TaNbN2 (C2), -1.2% uniaxial strain along [100] / WC (remark: doubtful) / CBM effective mass: 0.47 m₀
O2 Ti1 (Fm$\bar{3}$m), in the ZrO$_2$ lattice / DFT-r2SCAN / CBM effective mass: 1.09 m₀ [observed: unstrained O2 Ti1 (anatase, I41/amd): electron mass 1 m_e (single crystal)]
O3 Si1 Zr2 (P$\bar{6}$m2) / DFT-PBEsol / volume per atom: 12.9 Å³ per atom
ordered Sn$_{0.5}$Si$_{0.5}$O$_2$ (I4$_1$/amd) / DFT-PBEsol / harmonic average of the effective mass of holes over crystal directions: 2.417 m₀
ordered BaZr$_{0.5}$Ti$_{0.5}$O$_3$ (P4/mmm), -2.4% (110) biaxial strain / SevenNet-0+D3(BJ) (machine-learned potential) / volume per atom: 13.6 Å³ per atom
Mg1 O4 Si1 Zn1 (I2$_1$2$_1$2$_1$), applied [010]–[100] shear of +1.5% / PBEsol+D3 / CBM effective mass: 0.37 m₀
SnGeSiN4 (Cm) / DFT-PBEsol / volume per atom: 10.4 Å³ per atom
H1 I1 Na2 O1 (Pnma) / DFT-PBEsol / CBM effective mass: 0.39 m₀
NiSb2 (Pnnm), -2.4% biaxial strain in the (001) plane / DFT-PBE / lattice parameter a: 5.096 Å / b: 6.216 Å / cell length c: 3.977 Å / D$_{calc}$: 7.966 g/cm³ / average nearest-neighbor distance ⟨d$_{NN}$⟩: 2.509 Å / shortest bond length from Ni to its first coordination sphere: 2.509 Å [observed: NiSb2 (Pnnm): a = 5.184, b = 6.318, c = 3.481 Å (diffraction, on the paper's own axes); unstrained NiSb2 (marcasite, Pnnm): density 8.01 g/cm³ (from X-ray cell)]
ordered Mg$_{0.5}$Zn$_{0.5}$O (Cm) / DFT-PBEsol / calculated band gap: 1.75 eV [observed: Mg0.5Zn0.5O (alloy): band gap 4.5 eV (film)]
PbCaHf2O6 (I-42m) / DFT-PBE / volume per atom: 13.6 Å³ per atom
hcp Ir (P6$_3$/mmc), -1% (0001) biaxial strain / DFT-PBEsol / DOS within ~0.2 eV of E$_F$: 1.139 states/eV per atom / average Fermi velocity: 5.708 10⁵ m/s / E$_{strain}$: 6.017 meV/atom / average of the two in-plane principal stresses (tension taken as positive): -6.737 GPa